Computed values

| compound | space group | system | functional | remark | calculated band gap E_g [eV] | lab value |
|---|---|---|---|---|---|---|
| Al2PtCuCo | Pmn21 | periodic 2/2 multilayer | r2SCAN | - | 0.00 | - |
| NiO2 | - | two-dimensional (2D) nanosheet | TASK | - | 1.74 | - |
| hcp Cu | P63/mmc | - | HSE06 | - | 0.00 | Cu (Fm-3m): band gap = 0 eV (a metal, no gap) |
| GaIr2W | P4/mmm | - | HSE06 | - | 0.00 | - |
| Nb5RuSiGe | P-4m2 | 2 + 2 superlattice | HSE06 | - | 0.00 | - |
| SnPbO2 | Pmn21 | 2 + 2 superlattice | LDA | - | 1.38 | - |
| AlInCu2S2Se2 | P1 | - | CAM-B3LYP | - | 4.40 | - |
| rock-salt KCl | Fm-3m | - | HSE06 | - | 6.47 | band gap = 8.4 eV (rocksalt) |
| C49 TiSi2 | Cmcm | - | PBEsol | - | 0.00 | band gap = 0 eV (C49, metallic, no gap) |
| Al4CoFe3 | P4/mmm | - | WC | - | 0.00 | - |
| Ba3STe2 | P-3m1 | - | SOGGA11-X | - | 3.87 | - |
| Cu2GeSe3 | Cc | - | PBEsol | - | 0.00 | band gap = 0.81 eV (300 K, optical absorption edge) |
| AuIn2Sn2Sb | P2/m | 1 + 1 superlattice | PBEsol | - | 0.00 | - |
| SiS2 | - | two-dimensional (2D) nanosheet, bilayer, 0° twist, S over deeper-lying S | LDA | - | 1.26 | - |
| wurtzite AlN | P63mc | - | LDA | - | 4.41 | band gap = 6.0 eV (wurtzite, 300 K) |
| Ga2Mn2Se5 | - | two-dimensional (2D) nanosheet, bilayer, parallel stacking, Se over Ga | BEEF-vdW | - | 0.00 | - |
| RuV5 | Cmmm | - | r2SCAN | - | 0.00 | - |
| Cu2AgI2Br2 | P-42m | periodic 2/2 multilayer | GFN1-xTB (tight binding) | - | 0.00 | - |
| InNiPtY | P63mc | - | MN12-SX | - | 0.00 | - |
| IrCoGe | P4/nmm | - | r2SCAN | - | 0.00 | - |
| FeB-type TiSi | Pnma | - | optB86b-vdW | - | 0.00 | band gap = 0 eV (metallic, no gap) |
| Sn2Rh | Cmce | - | optPBE-vdW | - | 0.00 | Sn2Rh (C16, I4/mcm): band gap = 0 eV (a metal, no gap) |
| RhNa2SbSe4 | P21/m | periodic 2/2 multilayer | r2SCAN | - | 0.38 | - |
| hcp Al | - | - | GW (G0W0@PBEsol) | - | 0.00 | Al (phase not stated): band gap = 0 eV (a metal, no gap) |
| PtPdB | Pmn21 | periodic 1/1 multilayer | mBEEF | - | 0.00 | - |
| FeRhZr4 | I422 | - | LDA | - | 0.00 | - |
| Ni3GeTe2 | - | sheet, two layers, turned 180°, Te over Te | r2SCAN+D3(BJ) | - | 0.00 | - |
| AgCuO3 | C2 | periodic 1/1 multilayer | HSE06 | - | 1.47 | - |
| wurtzite GeC | P63mc | - | M06 | - | 4.04 | - |
| AmI3 | P63/m | - | v2-sregTM | doubtful | 0.00 | - |
| Cu3K2RbP2 | R-3m | - | r2SCAN | - | 1.45 | - |
| Sn2Nb3Hf3 | R32 | periodic 1/1 multilayer | HSE06 | - | 0.00 | - |